Computed values

[HSE] tetragonal ZnAl₄As₄Te [I4̄, #82]: computed Eg = 2.14 eV
[r2SCAN+rVV10] K19BaO(CN2)8F3 [Cm]: mean atomic volume = 17.9 A^3/atom
[r2SCAN+rVV10] CaHgC4 [P6/mmm]: mean atomic volume = 14.0 A^3/atom
[r²SCAN] orthorhombic CsNi₃B₃ [Cmcm, #63]: mass per unit volume = 4.10 g/cm3, ΔE vs. competing phases = 65 meV/atom, atomization energy per atom = 4.89 eV per atom, DOS at the Fermi level = 0.19 per eV per atom
[r2SCAN+rVV10] cubic ordered In₀.₇₅Al₀.₂₅Sb [P4̄3m, #215]: mass per unit volume = 5.37 g/cm3, ΔE vs. competing phases = 6 meV/atom, atomization energy per atom = 3.06 eV per atom
[r2SCAN+U] orthorhombic Ti₂O₃ [Immm, #71]: K0 = 186 GPa [experimental value: Ti2O3 (R-3c): bulk modulus 206 GPa (powder, synchrotron X-ray diffraction in a diamond anvil cell)]
[r²SCAN] rhombohedral ThZrAs₂ [R3̄m, #166]: mass per unit volume = 8.34 g/cm3, ΔE vs. competing phases = 41 meV/atom, atomization energy per atom = 5.77 eV per atom, DOS at the Fermi level = 0.55 per eV per atom
[HSE] trigonal PbAs₂O₆ [P3̄1m, #162]: computed Eg = 3.86 eV
[HSE] V6O7 [R-3]: mean atomic volume = 10.1 A^3/atom
[r2SCAN+D4] monoclinic ThPaSe₄ [P2/m, #10], non-spin-polarized: mass per unit volume = 6.66 g/cm3, DOS at the Fermi level = 1.508 per eV per atom
[r2SCAN+rVV10] rhombohedral Ga₂(SeO₄)₃ [R3̄, #148]: electron effective mass for density of states calculations = 0.51 m0, valence-band DOS effective mass = 14.00 m0, smallest splitting between the lowest and next conduction bands near the conduction band minimum = 1.72 eV, minimum directional electron effective mass = 0.52 m0, largest principal value of the conduction-band effective mass tensor = 0.53 m0, absolute CBM offset between spin channels = 0.00 eV
[r²SCAN] Ba4Y2Cu7O14 [Cmmm]: formation energy = -2.00 eV per atom